DFT results

Crystal	Space group	System	Theory	Remark	Result	measured
InN₃Sc₂	C2/m	-	DFT (LDA)	-	mean atomic volume 11.4 Å³/atom	-
BaGa₂	P4/nmm	-	DFT (PBEsol)	-	DOS within ~0.2 eV of EF 0.285 states/eV per atom; Voigt–Reuss–Hill shear modulus 20.37 GPa; Young's modulus E in the Hill approximation 49.90 GPa; C11 65.12 GPa; C12 15.86 GPa; C13 19.87 GPa	-
Ge₂PbSe₃	P3̄m1	-	DFT (PBE)	-	C44 51.85 GPa; ν_VRH 0.212; polycrystalline longitudinal sound velocity 3.940 km/s; transverse sound velocity vt of the polycrystalline aggregate 2.383 km/s; Debye temperature from elastic wave velocities 268.1 K	-
cubic CsGeBr3	Pm-3m	-	DFT (PBEsol)	-	average electron effective mass 0.07 mₑ	-
LiMn2Se4	Fd-3m	-	rSCAN	-	net magnetic moment μ 1.00 μB per atom	-
orthorhombic calcium chloride	Pnnm	-	DFT (PBEsol)	-	lattice parameter a 6.189 Å; unit cell dimension b 6.414 Å; unit-cell edge length c 4.124 Å; ρ 2.251 g/cm^3; mean nearest-neighbour (NN) spacing 2.716 Å	a = 6.261, b = 6.429, c = 4.167 Å (298 K, X-ray powder diffraction, on the paper's own axes), density = 2.152 g/cm³ (C35)
perovskite barium stannate	-	-	DFT (PBEsol)	-	Debye temperature from elastic wave velocities 500.6 K	Debye temperature = 522 K (polycrystal, 95% dense, from elastic constants, ultrasonic pulse-echo sound speeds)
AgCu₂HgLa₄Sb₈	I4̄2m	-2% uniaxial strain along [001]	DFT (PBE)	-	strain averaged over the two transverse directions 0.528 %	-
Cr₃Si (trichromium silicide)	Pm3̄n	-	DFT (LDA)	-	mean atomic volume 10.8 Å³/atom	volume = 11.81 Å³/atom (diffraction)
β-indium monoselenide	P6₃/mmc	-1.5% biaxial strain in the (0001) plane	DFT (LDA)	-	average electron effective mass 0.08 mₑ	unstrained InSe (phase not stated): electron mass = 0.143 m_e
Sn2WMoS8	Pmm2	-4.5% biaxial strain in the (100) plane	rev-vdW-DF2	-	DOS within ~0.4 eV of EF 0.346 states/eV per atom	-
AlAs₄B₃	Imm2	-	r2SCAN+D3(BJ)	doubtful	DOS within ~0.2 eV of EF 0.041 states/eV per atom	-
Ge2SSe	Pm	+1% biaxial strain in the (001) plane	DFT (LDA)	-	mean atomic volume 20.8 Å³/atom	-
HfSe₄W	P3m1	-	r2SCAN+rVV10	-	DOS within ~0.2 eV of EF 0.275 states/eV per atom	-
Cd₂GaIn₃O₈	R3̄m	+1.6% biaxial strain in the (0001) plane, other dimensions held	DFT (PBE)	-	mean nearest-neighbour (NN) spacing 2.144 Å; shortest O nearest-neighbour distance 2.088 Å; maximum first-shell bond length around oxygen 2.268 Å	-
CoNiSnSi	P4mm	on the lattice of CoNiGeSi	DFT (PBE)	-	Fermi velocity averaged over the Fermi surface 3.659 10⁵ m/s	-
Fe₂Mo₂N	P4/mmm	-	DFT (r2SCAN)	-	net magnetic moment μ 0.65 μB per atom	-
Co₃FeNi₃Pt	Pmm2	-	DFT (PBEsol)	-	mean atomic volume 11.2 Å³/atom	-
NiPS₃ (nickel phosphorus trisulfide)	-	nanosheet	DFT (PBEsol)	not the ground state	DOS within ~0.2 eV of EF 0.494 states/eV per atom; spin polarisation near the Fermi level 0.96 %; largest on-site spin moment 1.069 μB	-
Fe	Fm-3m	-	DFT (PBEsol)	doubtful	C44 264.3 GPa; ν_VRH 0.252; polycrystalline longitudinal sound velocity 7.797 km/s; transverse sound velocity vt of the polycrystalline aggregate 4.489 km/s; Debye temperature from elastic wave velocities 692.2 K	Fe (Im-3m): longitudinal speed of sound = 6.064 km/s (298 K), transverse speed of sound = 3.26 km/s (polycrystal); Fe (α, Im-3m): Debye temperature = 467 K (bulk); Fe (α, bcc, Im-3m): Poisson's ratio = 0.28
Hf2SnSiO8	Imm2	-	DFT (PBEsol)	-	average electron effective mass 0.49 mₑ	-
CdIMgP	P3m1	+1% biaxial strain in the (0001) plane	DFT (LDA)	-	calculated bandgap 0.33 eV	-
WS₂ (tungsten disulfide)	-	nanosheet, +2% biaxial strain in its plane	DFT (PBE)	doubtful	strain energy 10.85 meV atom⁻¹	-
hexagonal-diamond germanium	P6₃/mmc	+1% uniaxial strain along [11-20]	revPBE	without LO-TO splitting	ω_max(Γ) 272 1/cm	unstrained Ge (4-layer polytype, P63/mmc): highest zone-centre phonon = 299 cm⁻¹ (powder, Raman)